Calculations on alpha-SnO (biaxially strained by -0.8% in the (001) plane) with DFT (LDA) yield a density of states within about 0.2 eV of the Fermi energy of 0.042 states/eV per atom.
With DFT (PBEsol), we obtain for ZrPN3 (Amm2) a θ<sub>D</sub> from the mean sound velocity of 537.8 K.
With PET-OMAD-S (machine-learned potential), we obtain for Li<sub>5</sub>Cl<sub>4</sub>Br (Immm, #71) (under an applied pressure of 7.5 GPa) an atomic volume of 14.5 Å3/atom.
With DFT (PBE), we obtain for Fe<sub>3</sub>CoPt<sub>4</sub>Ni<sub>4</sub> (Pmm2, #25) (-1% uniaxial strain parallel to [100]) a density of states within about 0.4 eV of the Fermi energy of 0.922 states/eV per atom, a spin polarization ratio near the Fermi energy of -52.41 %, a maximum local spin moment of 3.072 Bohr magnetons, a strain energy of 0.692 meV per atom and an applied uniaxial stress (σ > 0 for tension) of -1.698 GPa.
Calculations on Mo<sub>3</sub>InTe<sub>3</sub> (P6<sub>3</sub>/m, #176) (+3% biaxial strain parallel to (0001), zero out-of-plane strain) with DFT (r2SCAN) yield a mean distance to the closest neighbouring atom of 2.880 angstrom, a d<sub>min</sub>(Mo–first shell) of 2.638 angstrom and a maximum first-shell bond length around molybdenum of 2.892 angstrom.
Calculations on NbPt<sub>2</sub>SeTe<sub>5</sub> (P3m1, #156) with DFT (LDA) yield a calculated band gap E<sub>g</sub> of 0.00 eV.
Calculations on TaNb5N6 (Pmm2) with HSEsol yield a calculated band gap E<sub>g</sub> of 0.00 eV.
With DFT (PBE), we obtain for Na<sub>2</sub>LaLuS<sub>4</sub> (C2/m, #12) a calculated band gap E<sub>g</sub> of 2.45 eV.
With DFT (LDA), we obtain for HgZnS<sub>2</sub> (P3m1, #156) a lowest optical phonon frequency at Γ (imaginary shown as negative) of 33.93 cm^-1.
Calculations on BaCaTi2O6 (P4mm) with rigid-ion Morse (force field) (remark: doubtful) yield a stiffness matrix element C44 of 119.2 GPa, a Poisson's ratio (Hill) of 0.271, a longitudinal sound speed in the polycrystalline material of 7.563 km/s, a polycrystalline shear wave velocity of 4.240 km/s and a θ<sub>D</sub> from the mean sound velocity of 611.8 K.
Calculations on GeMoS<sub>2</sub>Se<sub>2</sub> (Cm, #8) (lattice fixed to that of SnMoS<sub>2</sub>Se<sub>2</sub>) with rev-vdW-DF2 yield a mean distance to the closest neighbouring atom of 2.484 angstrom and an avg. NN distance at the Ge site (6 neighbors) of 2.737 angstrom.
In the lab, unstrained BN (F-43m) shows a volume of 5.91 Å³/atom (diffraction). With revPBE, we obtain for wurtzite BN (+2.4% uniaxial strain parallel to [1-100]) an atomic volume of 6.1 Å3/atom.